Compound & Space group & Case & Method & Result & experiment \\
\hline
tetragonal HfO$_{2}$ & - & (1 0 0) face, 5.4 Å film & MACE-MPA-0 (machine-learned potential) & γ$_{surf}$ 1.63 J m-2 & - \\
high-temperature tetragonal NbPO$_{5}$ & - & - & HSEsol & calculated width of the largest electronic gap close to E$_{F}$ 4.736 eV; calculated energy of the lowest unoccupied state relative to the highest occupied state 4.736 eV & - \\
TiHf2NbC4 & C2/m & - & DFT (PBEsol) & compression modulus 271 GPa & - \\
CdZnPF & P-6m2 & (11-20) surface, 6.1 Å film & revPBE & VBM depth below vacuum 5.28 eV & - \\
1T-TiSe$_{2}$ & P$\bar{3}$m1, #164 & - & DFT (PBEsol) & calculated bandgap energy 0.00 eV & band gap = 0.08 eV (1T, normal state (1x1x1), 300 K, ARPES) \\
ZrNb$_{2}$CN$_{2}$ & I4/mmm, #139 & neutral Nb vacancy, 30-atom cell & DFT (PBEsol) & average DOS within approximately ±0.4 eV of the Fermi level 0.338 states/eV per atom & - \\
MnP$_{2}$GeSe$_{6}$ & C2, #5 & isolated sheet, 2 layers & rev-vdW-DF2 & conduction band minimum below the vacuum level 4.61 eV & - \\
CsCl-type KI & - & (1 1 0) face, 15.4 Å film & PBE0@PBE & VBM depth below vacuum 6.12 eV & KI (Fm-3m): ionisation energy = 7 eV (approximate intrinsic photoelectric threshold, photoemission threshold) \\